Q: What does PBEsol give for rock-salt PbSe in Fm-3m (on the r2SCAN+rVV10 structure) (remark: on the structure from r²SCAN+rVV10)?
A: The electronic permittivity is 23.6.
In the lab, it shows an electronic permittivity of 22.9 (NaCl type, 300 K).

Task: estimate the rev-vdW-DF2 result for ZnHoCsTe3 in Cmcm.
Answer: volume 35 Å³ per atom
Experiment gives it a volume of 35.31 Å³/atom (153 K, diffraction).

Q: What does optB88-vdW give for cubic nickelous oxide?
A: The volume is 9 Å³ per atom.
Experimentally, it has a volume of 9.11 Å³/atom (diffraction).

Task: estimate the LDA result for filled skutterudite Fe4PrP12.
Answer: isotropic shear modulus 131 GPa, isotropic Young's modulus 317 GPa, isotropic Poisson's ratio 0.209, elastic constant C11 370 GPa, elastic constant C12 87.6 GPa and elastic constant C13 87.6 GPa

Q: What does DD-r2SCANH with spin-orbit coupling give for InSb2S4Cl in C2/m (on the r2SCAN+rVV10 structure)?
A: The theoretical least direct gap is 2.32 eV.
Experimentally, InSb2S4Cl (C2/m) has a band gap of 1.8 eV (UV-vis diffuse reflectance).

Task: estimate the r2SCAN+D3 result for Bi2Sr2O5 in Pnma.
Answer: formation energy -2.2 eV per atom

Task: estimate the PBE0 result for Eu3Sb4S9 in Pnma.
Answer: spin moment of Eu 6.91 μB

Q: What does vdW-DF3-opt2 give for CsCl-type caesium iodide in Pm-3m?
A: The formation energy is -1.6 eV per atom.
Experiment gives it a formation enthalpy of -348 kJ/mol (298 K).